Computed values

With HSE06, we obtain for Zn2AlO2N [Cmc21] a V/N of 11 Å^3/atom.
With r2SCAN+U, we obtain for ferrous molybdate [P2/c, monoclinic] a V/N of 11 Å^3/atom.
Calculations on TaGaSrO₅ [C2/c, monoclinic] with r²SCAN yield a V/N of 14 Å^3/atom.
Calculations on W₁₇CrSe₃₆ [P6̄m2, hexagonal] with HSE06+D3 yield a V/N of 19 Å^3/atom.
With r2SCAN+rVV10, we obtain for Cu7Ti10S20 [Cm] a V/N of 17 Å^3/atom.
Calculations on Al₃TcZr₂ [P6₃/mmc, hexagonal] with r²SCAN yield a V/N of 17 Å^3/atom.
Calculations on Ba(ClO3)2·H2O [C2/c] with r2SCAN+rVV10 yield a V/N of 13 Å^3/atom. When it is measured, the volume is 13.68 Å³/atom (diffraction).
Calculations on NiGd₂BaO₅ [Immm, orthorhombic] with r²SCAN yield a V/N of 14 Å^3/atom. Experimentally, NiGd2BaO5 (Immm) has a volume of 14.07 Å³/atom (diffraction).